DFT results

When Os2B3C [Pmn21] is calculated with DFT (PBE), the V/N is 9.1 Å³/atom. We ran DFT (PBEsol) on tetragonal SnSi3 [P-4m2] ([100], [001] shear strain component = +3.6%) (remark: doubtful: the gap is so narrow that the bands may be crossed or inverted) and found that its calculated band-gap energy is 0.02 eV. When orthorhombic Zn2MgS3 [Pmn2_1] is calculated with HSE06@PBE, the calculated band-gap energy is 3.63 eV. When rhombohedral GaInSc2O6 [R32] (R32 ordering, 100% unlike pairs) is calculated with optB88-vdW, the calculated band-gap energy is 3.04 eV. We ran DFT (PBE) on cubic Ni2CoRu [F-43m] (remark: doubtful) and found that its DOS near E_F (about ±0.2 eV) is 1.344 states/eV per atom and its spin polarisation in the vicinity of the Fermi level is -28.14 %. We ran DFT (PBEsol) on trigonal InScYN3 [P3m1] and found that its formation enthalpy is -1.21 eV atom⁻¹. We ran DFT (PBEsol) on orthorhombic Co11Pt [Pmm2] (pressure: 10 GPa) and found that its total magnetic moment per atom is 1.46 μ_B/atom. When L12 PtFe3 (pressure: 3 GPa) is calculated with PET-OMat-S (machine-learned potential), the V/N is 12.8 Å³/atom. When PtFe3 (Pm-3m) at ambient pressure is measured, the volume is 14.49 Å³/atom (diffraction). When monoclinic Ni2GeSi [P2_1/m] is calculated with DFT (PBEsol), the V/N is 12.5 Å³/atom. When orthorhombic SnGe2Se3 [Immm] is calculated with DFT (PBEsol), the formation enthalpy is -0.30 eV atom⁻¹. We ran PET-OMat-S (machine-learned potential) on cubic NiVSi [F-43m] and found that its G_VRH is 72.48 GPa, its E_VRH is 188.6 GPa, its C11 is 237.9 GPa, its C12 is 118.4 GPa, its C44 is 82.46 GPa and its VRH Poisson's ratio is 0.301. When B2 TiAu [Pm-3m] is calculated with EAM (force field), the K_0 is 132 GPa. When α-Ta2C (+1% isotropic strain within the (0001) plane) is calculated with DFT (PBE), the wavenumber of the lowest-lying optical phonon at the Brillouin zone centre (negative if imaginary) is 121.2 cm⁻¹. When trigonal SnZrHfS6 [P3m1] (+2.25% biaxial strain parallel to (0001), zero out-of-plane strain) is calculated with PBE+D3(BJ), the strain energy is 10.68 meV atom⁻¹ and the average in-plane stress (tensile positive) is 3.411 GPa. When trigonal Mo3Hf3C4Si2 [P-3m1] is calculated with r2SCAN+rVV10, the DOS near E_F (about ±0.4 eV) is 0.436 states/eV per atom. When KBr [Pm-3m] (at 4 GPa) is calculated with DFT-LDA, the V/N is 24.9 Å³/atom. In the lab, KBr (Fm-3m) at ambient pressure shows a volume of 35.69 Å³/atom (diffraction).